Simulation summary

Li2 S4 Si1 Zn1 [No. 82] by DFT (LDA) => calculated lowest direct bandgap 3.254 eV
alpha-cristobalite SiO2 [P41212] by rMS-RPBEl => calculated lowest direct bandgap 6.233 eV [observed: SiO2 (P42/mnm): optical gap = 8.75 eV (single crystal, 290 K, optical absorption threshold)]
Ag4 Ge1 S6 Si1 [No. 1] by evGW0@r2SCAN => calculated lowest direct bandgap 2.089 eV
Cl4 K1 Tl1 [No. 88], +4.5% (100) biaxial strain, out-of-plane dimension fixed by DFT-r2SCAN => calculated lowest direct bandgap 2.779 eV
Hf2 Pt1 Te6 [No. 148] by SCAN (remark: doubtful: the gap is so narrow that the bands may be crossed or inverted) => calculated lowest direct bandgap 0.459 eV
Ge2 La1 Mo2 O16 Y3 [No. 5], ε_biax = +1.5% in the (010) plane by DFT-HSE06 => calculated lowest direct bandgap 3.728 eV
As3 La1 Mg2 Zn1 [No. 194], fixed Mg2LaZnP3 cell by HSEsol => calculated lowest direct bandgap 1.774 eV
Bi1 Cs1 In1 Na1 [No. 160] by HSEsol => calculated lowest direct bandgap 0.878 eV, harmonic mean of the directional hole effective masses 0.348 m0
fluorotribromomethane (CBr3F) [No. 62] by r2SCAN+D3(BJ)+SOC => calculated lowest direct bandgap 3.583 eV
CaRhO6Br [P312] by revM11 => calculated lowest direct bandgap 7.736 eV
Ag3 P11 [No. 8], -4.5% (001) biaxial strain, out-of-plane dimension fixed by DFT-HSE06 => calculated lowest direct bandgap 1.806 eV
indium orthovanadate-III, ε_biax = +1% in the (001) plane by DFT-HSE06 => calculated lowest direct bandgap 4.822 eV, elastic strain energy 1.616 meV/atom, average in-plane stress (σxx + σyy)/2 (tensile > 0) 1.897 GPa
caesium silver indium chloride double perovskite [No. 225] by evGW0@r2SCAN => calculated lowest direct bandgap 2.970 eV
CdB2O4 [I4/m], -3.6% uniaxial strain along [001] by DFT-HSE06 => calculated lowest direct bandgap 5.130 eV, harmonic mean of the directional hole effective masses 1.499 m0, elastic strain energy 17.93 meV/atom, axial stress under uniaxial loading (tensile positive) -14.68 GPa
lead titanium oxide (PbTiO3) [No. 38] by DD-r2SCANH => calculated lowest direct bandgap 3.647 eV
C10H24P2O4 [No. 12] by RS-DDH => calculated lowest direct bandgap 7.095 eV
O8 Sb2 Sr3 [No. 166], ε_biax = +2% in the (0001) plane by DFT-HSE06 => calculated lowest direct bandgap 4.413 eV
Hg1 Mg1 Se1 Te1 [No. 25] by DFT-PBEsol => calculated lowest direct bandgap 0.417 eV
Ba1 Se1 Sr3 Te3 [No. 38], ε_biax = -2% in the (010) plane by mTASK => calculated lowest direct bandgap 3.320 eV
Cd4 O5 Sr1 [No. 12] by DFT-HSE06 => calculated lowest direct bandgap 1.730 eV
GeSiO4 [I41md] by GW (G0W0@PBE) => calculated lowest direct bandgap 5.687 eV
Al1 Br12 In3 [No. 5], ε_biax = +1.6% in the (100) plane by rev-vdW-DF2 => calculated lowest direct bandgap 2.315 eV
C1 S14 [No. 166] by M06-2X => calculated lowest direct bandgap 6.117 eV
GaInAl2N4 [C2/m], on the lattice of ScInAl2N4 by DFT-PBEsol => calculated lowest direct bandgap 1.751 eV